Calculated properties

Formula  Space group  System  experiment  Functional  Remark  Result
α-RbAlF4  P4/mbm  -  -  PET-MAD-S 1.6 (machine-learned potential)  -  E_f -3.67 eV/atom
InGaPAs  R3m  -1.5% biaxial strain in the (0001) plane  -  DFT (PBE)  -  strain along the (0001) plane normal 0.745 %
GaPN2O  Cm  (001) biaxial strain, ε = -1.5%  -  DFT (PBEsol)  -  strain energy 5.945 meV atom⁻¹; ⟨σ∥⟩ (tension positive) -5.215 GPa
InN  F-43m  -  -  r2SCAN meta-GGA  -  energy difference ΔE with respect to the wurtzite phase 13.05 meV atom⁻¹
NaC  I4_1/acd  -  -  DFT-LDA  -  Hill-averaged shear modulus GH 17.73 GPa; Hill-averaged Young's modulus 45.93 GPa; elastic stiffness coefficient c11 57.88 GPa; elastic stiffness coefficient c12 32.33 GPa; elastic stiffness coefficient c13 22.68 GPa
gamma-TiCu  P4/nmm  -  volume = 14.22 Å³/atom (diffraction)  DFT (PBE)  -  volume per atom 14.5 Å³/atom
KAg2PS4  I-42m  -  volume = 22.56 Å³/atom (diffraction)  PBEsol+D3  -  volume per atom 21.1 Å³/atom
Pb3SnTi2O9  Pmm2  (010) biaxial strain, ε = +2.4%  -  PET-OMat-S (machine-learned potential)  -  volume per atom 15.0 Å³/atom
CdZnMn4O8  F222  (001) biaxial strain, ε = +3%  -  RPBE  -  largest atomic spin magnetic moment 3.487 μB
tetragonal ZrO2  -  +1.6% [100] uniaxial strain, lateral dimensions fixed  -  DFT (PBEsol)  -  average distance from each atom to its closest neighbor 2.081 Å; distance from zirconium to the closest atom in its first coordination shell 2.076 Å; maximum first-shell bond length around zirconium 2.091 Å
Cd5Hg3S7Se  R3m  -  -  LAK  doubtful: it includes the strain energy of another functional's geometry  E_f -0.61 eV/atom
rhombohedral V2O3  -  -  ordered moment = 1.2 μB (for V)  DFT (PBE)  -  largest atomic spin magnetic moment 0.931 μB
Pb2AlTaO6  P4/mmm  -  -  HSE06@PBE  -  calculated smallest valence-to-conduction band gap at the same k-point 2.823 eV
ordered Sc0.5Al0.5N  R-3m  -  -  r2SCAN meta-GGA  without LO-TO splitting  ω_max(Γ) 702 cm⁻¹
GaBNAs  P3m1  lattice fixed to that of AlBNAs  -  rev-vdW-DF2  -  D(E) averaged from about 0.2 eV below to about 0.2 eV above EF 0.221 states/eV per atom
FeCoNi  Imm2  +2% [100] uniaxial strain, lateral dimensions fixed  -  MACE-MPA-0 (machine-learned potential)  -  strain energy 3.886 meV atom⁻¹; uniaxial stress (tension positive) 5.370 GPa
ordered AlAs0.5Sb0.5  P-4m2  uniaxially strained by +1% along [110]  -  HSE06 hybrid DFT  -  calculated electronic band gap 1.40 eV
HfTaC2  P4/mmm  -  -  PET-OMAD-S (machine-learned potential)  without LO-TO splitting  ω_max(Γ) 633 cm⁻¹
B2 MgPd  -  -  -  SCAN  -  E_f -0.79 eV/atom
ordered Si0.5Ge0.5  P6_3/mmc  lattice fixed to that of SiSn  -  SevenNet-l3i5 (machine-learned potential)  -  elastic stiffness coefficient c44 6.71 GPa; polycrystalline Poisson's ratio ν (Hill average) 0.274; longitudinal sound velocity vl (polycrystalline) 2.649 km/s; transverse sound velocity vt of the polycrystalline aggregate 1.479 km/s; elastic Debye temperature θD 172.2 K
TaW2Mo3C6  P3m1  -  -  DFT (PBE)  -  D(E) averaged from about 0.4 eV below to about 0.4 eV above EF 0.289 states/eV per atom
PbSnO3  P4mm  -  PbSnO3 (Fd-3m): band gap = 2.8 eV (powder, UV-vis diffuse reflectance)  HSEsol  -  calculated smallest valence-to-conduction band gap at the same k-point 3.865 eV
14H-SiC  -  -  volume = 10.35 Å³/atom (diffraction)  DFT (PBEsol)  -  volume per atom 10.3 Å³/atom
Eu2ZrTiO6  P4/mmm  -  -  DFT (PBEsol)  -  total magnetic moment per atom 1.38 μ_B/atom